Computed values

MgSnO2 in P4mm, at 6 gigapascals; PBE+D3(BJ); electron effective mass m* 0.42 m_0
Mg4S3Te in Pm, uniaxially strained by +0.75% along [010]; r²SCAN; volume per atom 25.1 Å³ per atom
tin dioxide in P6422; rigid-ion Morse (force field); volume per atom 24.0 Å³ per atom [observed: SnO2 (P42/mnm): volume 11.97 Å³/atom (diffraction)]
Sr4RhTaO8 in C2/m; SevenNet-0 (machine-learned potential); shear modulus (VRH average) 55.50 GPa; modulus of elasticity (Hill average) 143.3 GPa
GaScBN3 in P3m1; HSE06; calculated lowest direct bandgap 3.477 eV
Zn3CTe in Pmmm; GGA-PBEsol (remark: doubtful: it includes the strain energy of another functional's geometry); E_f 0.38 eV per atom
tin disulfide, free-standing 2D crystal, +2% uniaxial strain along the shortest lattice vector; GGA-PBE; strain energy E_s 3.047 meV/atom; uniaxial stress as force per unit width (positive for tension) 1.199 N/m
α-beryllium iodide in Ibam, uniaxially strained by +1.6% along [001]; MACE-MPA-0+D3(BJ) (machine-learned potential); volume per atom 32.6 Å³ per atom [observed: unstrained BeI2 (Ibam): volume 34.29 Å³/atom (diffraction)]
Cr2NbN3 in Immm; GGA-PBEsol; volume per atom 9.2 Å³ per atom
CdAl4As4S in R3m; LDA; reciprocal of the direction-averaged inverse hole effective mass 0.263 m_0
copper indium oxide in P4mm; LDA; E_f -0.91 eV per atom
wurtzite boron phosphide in P63mc; GGA-PBEsol; shear modulus (VRH average) 164.0 GPa; modulus of elasticity (Hill average) 372.2 GPa; C11 413.1 GPa; C12 63.04 GPa; C13 27.57 GPa [observed: BP (F-43m): shear modulus 136 GPa, Young's modulus 362 GPa (polycrystal, nanoindentation)]
monoclinic hafnium oxide in P21/c; GGA-PBE; reciprocal of the direction-averaged inverse hole effective mass 2.481 m_0
Rh5CoNiB3 in Cm; GGA-PBE; volume per atom 11.1 Å³ per atom
orthorhombic sodium hydroxide, uniaxially strained by -1% along [100]; HSEsol; calculated bandgap energy 4.42 eV
Sn4SeSTe2 in P4/mmm; r²SCAN; E_f -0.27 eV per atom
GeSn2N4 in P21/m; PET-OMat-S (machine-learned potential); lowest zone-center optical phonon frequency (negative if imaginary) -99.53 1/cm
GaAlAsP in Cm, +1.5% uniaxial strain along [100]; r²SCAN; reciprocal of the direction-averaged inverse hole effective mass 0.259 m_0; strain energy E_s 1.961 meV/atom; uniaxial stress σ (positive in tension) 1.945 GPa
ScGaMgO4 in R3m; GGA-PBEsol; reciprocal of the direction-averaged inverse hole effective mass 1.450 m_0
Zr2TiPdSi4 in Pm, +2.4% biaxial strain in the (010) plane, other dimensions held; SCAN; density of electronic states g(E) within roughly 0.2 eV on either side of the Fermi level 0.510 states/eV per atom
TaNb2N3 in C2/m, at 7.5 gigapascals; GGA-PBE; volume per atom 10.6 Å³ per atom
TiRuCN in R3m; GGA-PBEsol; E_f -0.49 eV per atom
In4GaP2As3 in R3m, +1% biaxial strain parallel to (11-20); GFN1-xTB (tight binding); volume per atom 26.5 Å³ per atom
CuCd4As3 in P-6m2, at 2 GPa; GGA-PBEsol; density of electronic states g(E) within roughly 0.2 eV on either side of the Fermi level 0.333 states/eV per atom
In2Ga2SSe3 in P3m1, +1.5% uniaxial strain along [1-100], other dimensions held; PBE+D4; calculated bandgap energy 0.30 eV
TaNbW2As8 in Cm, (100) in-plane biaxial strain of -3%, no out-of-plane cell relaxation; GGA-PBE; density of electronic states g(E) within roughly 0.4 eV on either side of the Fermi level 0.310 states/eV per atom
BaSnCl4 in R-3m; rev-vdW-DF2; E_f -1.96 eV per atom
WMo6 in Fmmm, (001) in-plane biaxial strain of +2.25%, no out-of-plane cell relaxation; GGA-PBEsol; density of electronic states g(E) within roughly 0.2 eV on either side of the Fermi level 0.580 states/eV per atom; strain energy E_s 28.95 meV/atom; avg. in-plane stress (+ = tension) 13.08 GPa
Sn3C2Ge in P63mc; r²SCAN; density of electronic states g(E) within roughly 0.4 eV on either side of the Fermi level 0.177 states/eV per atom
K2Na2OI2 in I4/mmm, +1.2% biaxial strain parallel to (001); GGA-PBEsol; volume per atom 30.6 Å³ per atom
TaNbC2 in P4/mmm; GGA-PBEsol; unit-cell parameter a 3.144 Å; lattice constant c 4.446 Å; mass density 11.26 g/cm^3; average nearest-neighbor distance 2.223 Å
In2SeS in R3m; PBEsol+D3(BJ); lowest zone-center optical phonon frequency (negative if imaginary) 43.35 1/cm